Computed values

## K3Na2AuO2Te (P-4m2), +2% biaxial strain in the (001) plane, other dimensions held
LDA results
calculated minimum direct band gap: 1.628 eV

## V2PdAu (P4/mmm)
r²SCAN results
Θ_D (elastic): 385.9 K

## NbAs2 (C2/m), +1.2% biaxial strain in the (001) plane
SCAN results
calculated energy gap: 0.00 eV
lab value: unstrained NbAs2 (C2/m): band gap = 0 eV (a metal, no gap)

## Au7Si2 (P-3m1)
PET-OMat-S (machine-learned potential) results
remark: without LO-TO splitting
highest Γ-point phonon frequency: 218 cm⁻¹

## HfZrIr2Co2In2 (P-4m2), -2.4% biaxial strain in the (001) plane, other dimensions held
HSE results
magnetic moment per atom: 0.25 Bohr magnetons per atom

## In3NAsSb (Cm)
HSE results
remark: doubtful: it includes the strain energy of another functional's geometry
energy relative to the Cm ordering with 33% unlike pairs: -1.970 meV/atom

## Hf2TiCrN4 (Pmm2)
HSE results
magnetic moment per atom: 0.37 Bohr magnetons per atom

## HfTaAl (P6_3/mmc)
BEEF-vdW results
remark: without LO-TO splitting
highest Γ-point phonon frequency: 339 cm⁻¹

## SrCuSeF (P4/nmm)
r2SCAN+D3(BJ) results
V/N: 17.8 Å^3/atom
lab value: volume = 18.25 Å³/atom (diffraction)

## Hf3NbC2Si2 (P-6m2)
r²SCAN results
density of states N(E) averaged over approximately E_F ± 0.4 eV: 0.376 states/eV per atom

## C4H12Cl2CoN20 (P4nc), at 4 GPa
DD-RSH-CAM results
magnetic moment per atom: 0.03 Bohr magnetons per atom

## Fe5BGe2 (I4/mcm)
r²SCAN results
V/N: 11.4 Å^3/atom